{"formula": "ditantalum pentoxide", "sg": "Pmmn, no. 59", "xc": "HSE06+D3(BJ)", "calculated minimum direct band gap [eV]": 4.524, "experiment": "Ta2O5 (Amm2): band gap = 4.0 eV (powder, diffuse reflectance)"}
{"formula": "diantimony trisulfide", "case": "2D slab, +2% uniaxial strain in its plane, at right angles to a shortest lattice vector", "xc": "DFT-HSE06", "calculated minimum direct band gap [eV]": 2.048}
{"formula": "PbCdSeTe", "sg": "R3m, no. 160", "xc": "mBJ", "calculated minimum direct band gap [eV]": 1.434}
{"formula": "hexagonal delafossite ScCuO2", "case": "-1.6% biaxial strain in the (0001) plane", "xc": "DFT-HSE06", "remark": "doubtful: the step to a band edge, which was taken from another method's bands, may not hold here", "calculated minimum direct band gap [eV]": 3.840, "experiment": "unstrained ScCuO2 (3-layer polytype, R-3m): optical gap = 3.88 eV (powder, UV-vis absorption spectra)"}